DFT results

[DFT (PBE)] titanium vanadium silicide (Ti₃VSi₄) (Pm): density of states within about 0.2 eV of the Fermi level = 0.554 states/eV per atom
[DFT-LDA] FeCo₂Ni intermetallic (P4/mmm): density of states within about 0.2 eV of the Fermi level = 1.079 states/eV per atom, spin polarisation near the Fermi level = -35.77 %, largest spin moment on one atom = 2.467 μB
[PET-OMat-S (machine-learned potential)] hafnium tungsten zirconium silicide (HfW₂ZrSi₄) (Pm): lowest optical phonon at the zone centre (negative if imaginary) = 80.26 cm⁻¹
[PET-OMat-S (machine-learned potential)] zirconium aluminum carbide (Zr₄Al₃C₆) (P6₃/mmc): volume = 12 Å³ per atom
[r2SCAN meta-GGA] RhCo intermetallic (Pm3̄m): density of states within about 0.2 eV of the Fermi level = 0.661 states/eV per atom, mean Fermi velocity = 5.237 10⁵ m/s, spin polarisation near the Fermi level = -75.47 %, largest spin moment on one atom = 2.281 μB
[r2SCAN meta-GGA] MnCo3 (R-3m): net moment = 2.2 μB per atom [experimental value: Co0.75Mn0.25 (alloy, Fm-3m): saturation moment per atom = 0.5 μB (magnetisation)]
[r2SCAN meta-GGA] SnZrGe₄Si₂O₁₆ (Cm): lattice constant a = 8.904 Å, lattice constant b = 5.824 Å, lattice constant c = 9.991 Å, density = 5.791 g/cm³, mean distance to the nearest neighbour = 1.863 Å, β of the conventional cell = 115.9 °
[DFT (PBEsol)] MnCoGa₂ intermetallic (P4/mmm): volume = 12 Å³ per atom [experimental value: MnCoGa2 (Fm-3m): volume = 12.47 Å³/atom (diffraction)]
[HSE06@PBE] ordered MoSe₀.₅S₁.₅, free-standing 2D crystal, +0.8% uniaxial strain along a shortest lattice vector: ionization potential = 5.8 eV
[GFN1-xTB (tight binding)] indium gallium aluminum phosphide (InGa₃AlP₅) (R3m): elastic Debye temperature = 365.4 K
[PBE+D3(BJ)+SOC] tin sulfide (SnS₂) (I4̄2d) (remark: doubtful: it includes the strain energy of another functional's geometry): energy relative to the P63mc structure = 121.5 meV/atom
[PBE+D3(BJ)] GeCrTe₃ (R3̄), -2% biaxial strain in the (0001) plane: largest spin moment on one atom = 2.786 μB, energy relative to the unstrained cell = 7.638 meV/atom, mean in-plane stress, positive in tension = -2.295 GPa [experimental value: unstrained GeCrTe3 (layered van der Waals crystal, ferromagnetic, R-3): ordered moment = 3 μB (single crystal, for Cr, 10 K, magnetization)]
[WC] Mn6AlGaC2 (P4/mmm), on the lattice of Mn6InGaC2: net moment = 1.0 μB per atom
[DFT (PBEsol)] Al₂Zn₃Ge₃N₈ (Cmm2): calculated band gap = 0.0 eV
[PBE+U] Co2InCrO5 (P63/mmc): volume = 13 Å³ per atom
[DFT (PBE)] strontium zinc oxide (SrZnO₂) (P3m1), at 0.5 GPa: shear modulus (Hill average) = 8.86 GPa, Young's modulus (Hill average) = 25.56 GPa, elastic constant C11 = 86.00 GPa, elastic constant C12 = 62.74 GPa, elastic constant C13 = 63.97 GPa